We ran DFT (r2SCAN) on a (100)-oriented Ag2S surface (Cmcm) (9.3 Å slab) and found that its ionization potential is 5.80 eV.
When the point defect S_Se in OsSe2 (Pa-3) (1 of 16 replaced) is calculated with DFT-PBEsol, the substitution energy is -0.20 eV.
When a (10-10)-oriented Ga3LiNa2S3Se3 surface (P31m) (11.1 Å slab) is calculated with PBE+D3(BJ) (remark: doubtful: the cells may differ in a second way, such as a distortion that only some of them made, so their differences needn't come from the stated change), the theoretical band gap is 2.05 eV.
We ran rev-vdW-DF2 on a sheet of GeSb2SeTe3 (R3m) (2 layers) (remark: doubtful) and found that its ionization potential is 4.99 eV.
When 3C-AlN is calculated with AM05, the volume is 10.5 Å³/atom. Experiment gives AlN (P63mc) a volume of 10.43 Å³/atom (diffraction).
When NbSiAs (P4/nmm) is calculated with DFT-PBE, the formation energy is -0.60 eV/atom.
When LaSi2TaO8 (I-4m2) is calculated with r2SCAN+D3(BJ)-ATM, the bulk modulus is 202 GPa.
When GaInN2 (Pmn2_1) is calculated with DFT-PBEsol, the theoretical smallest direct gap is 0.290 eV. In the lab, In0.5Ga0.5N (alloy, wurtzite, P63mc) shows a band gap of 1.75 eV (film, 295 K, optical absorption).